Calculated properties

InAl3N3As (P3m1), neutral As-site vacancy (VAs), (0001) biaxial strain ε = +3% (indexed on the ordered crystal's axes), 32 atoms per cell; RPBE; electronic DOS in a window of about ±0.4 eV centered on the Fermi energy: 0.122 states/eV per atom
HfZrTiGeO8 (I-4); DFT (PBE); harmonic average of the effective mass of holes over crystal directions: 2.087 mₑ
Ga2SeS (P3m1), two-dimensional crystal, number of layers: 1; HSE06@PBE (remark: doubtful); VBM depth below vacuum: 6.7 eV
AsSbSe3 (Pnma), substitutional Si impurity at the Sb site (SiSb), substitution level 1/8; rVV10; net spin magnetisation per cell: 1 Bohr magnetons; largest local spin magnetic moment μ_spin: 0.169 Bohr magnetons
YBi3Se4 (Pm-3m); DFT (LDA) (remark: doubtful: it includes the strain energy of another functional's geometry); BiSe–YSe mixing energy (Fm-3m endmembers as reference): 89.64 meV per atom
InAlSb2 (R3m), (11-20) surface, 11.2 Å film; DFT (LDA) (remark: doubtful: it includes the strain energy of another functional's geometry); surface energy: 0.6 J/m2
Ti3CN2 (P-3m1), substitutional P impurity at the N site (PN), P doping level: 25%; DFT (r2SCAN); electronic DOS in a window of about ±0.4 eV centered on the Fermi energy: 0.384 states/eV per atom
Sn2SSe (11-20) (R-3m), 8.3 Å thin film; DFT (PBE); VBM depth below vacuum: 4.5 eV
HfSTe (P-6m2), neutral antisite Te on the S sublattice (TeS), 24-atom cell, μ_i = μ_i(pure element); optB88-vdW; ΔE_f: 1.2 eV
Hf3SnSi2Ge2O16 (Pmm2); vdW-DF-cx; electron effective mass m*: 0.38 mₑ
HfGa (P-6m2); DFT (LDA); electronic DOS in a window of about ±0.2 eV centered on the Fermi energy: 1.069 states/eV per atom; mean carrier speed at the Fermi energy: 3.883 10⁵ m/s
Sn3SSe5 (Cm), sheet, 2 layers; PBEsol+D3; computed direct band gap: 0.750 eV [observed: bulk Sn3SSe5 (alloy, P-3m1): optical gap 1.41 eV (300 K, piezoreflectance)]
MgZn2O3 (P3m1), neutral antisite Zn on the Mg sublattice (ZnMg) (site 2 of 2), 36 atoms per supercell; DFT (PBE); average outward displacement of the defect's nearest neighbors: 0.023 Å; max. displacement of host atoms: 0.050 Å
2H-plumbous iodide; CHGNet 0.3.0+D3(BJ) (machine-learned potential) (remark: doubtful: it relaxed to a cell whose proportions differ from the given one's by over 8%); min. optical phonon freq. at Γ (imag. as negative): 40.02 cm⁻¹
YScN2 (C2/m); DFT (r2SCAN); min. optical phonon freq. at Γ (imag. as negative): 115.0 cm⁻¹
KO3Cl phase II (R3m), (11-20) surface, 8.6 Å film; DFT (r2SCAN); VBM depth below vacuum: 6.8 eV
wurtzite MgSe (P63mc); DFT (PBEsol); formation energy per atom: -1.2 eV per atom [observed: MgSe (phase not stated): formation enthalpy -65.2 kcal/mol (298 K)]
Hf3S4Se2 (Cm), sheet, 1 layer; PBE+D3(BJ); formation energy per atom: -1.5 eV per atom
Ge2SbScSe5 (P3m1); DFT (LDA) (remark: doubtful: it includes the strain energy of another functional's geometry); formation energy per atom: -0.6 eV per atom
MgCdF4 (P4/mmm), neutral Mg-site vacancy (VMg), 24-atom cell, μ_i = μ_i(pure element); MACE-MPA-0+D3(BJ) (machine-learned potential); ΔE_f: 11.0 eV
GaAlAs2 (11-20) (P3m1), 8.0 Å thin film; PBE+D4 (remark: doubtful: it includes the strain energy of another functional's geometry); surface energy: 0.8 J/m2
Mo3TlSe3 (0001) (P6_3/m), 6.7 Å thin film; DFT (PBEsol); surface energy: 1.0 J/m2
BeGeAsP (Pm); optB88-vdW (remark: doubtful: it includes the strain energy of another functional's geometry); BeGeAs2–BeGeP2 mixing energy (R3m endmembers as reference): 8.745 meV per atom
NbMo (Cmmm), neutral Mo vacancy, under -1.5% of biaxial strain in the (100) plane, 32-atom cell; DFT (PBEsol); electronic DOS in a window of about ±0.4 eV centered on the Fermi energy: 0.761 states/eV per atom